compound & space group & system & theory & result & experimental value \\
\hline
CdCl2-type cobaltous chloride & - & - & DFT (LDA) & volume 18.1 Å³/atom & volume = 21.09 Å³/atom (diffraction) \\
RbInS2 & C2/c & - & DFT (r2SCAN) & formation energy -1.18 eV/atom & - \\
Li(H2SeO3)(HSeO3) & Pc & on the r2SCAN structure & mBJ & calculated least direct gap 5.74 eV & optical gap = 4.9 eV (single crystal, 293 K, optical absorption edge) \\
rocksalt lanthanum monosulphide & - & - & PBE+D3 & formation energy -2.27 eV/atom & formation enthalpy = -456 kJ/mol (298 K) \\
zincblende beryllium telluride & - & - & r²SCAN+D4 & formation energy -0.48 eV/atom & - \\
Sr2CdGe2OS6 & P-421m & - & DFT (PBEsol) & formation energy -1.25 eV/atom & - \\
A15 V3Ir & Pm-3n & - & revPBE & formation energy -0.50 eV/atom & - \\
chalcopyrite ZnSnAs2 & I-42d & - & r²SCAN+rVV10 & isotropic shear modulus 35.6 GPa; isotropic Young's modulus 90.3 GPa; isotropic Poisson's ratio 0.268; elastic constant C11 95.4 GPa; elastic constant C12 49.5 GPa; elastic constant C13 49.0 GPa & Young's modulus = 98 GPa \\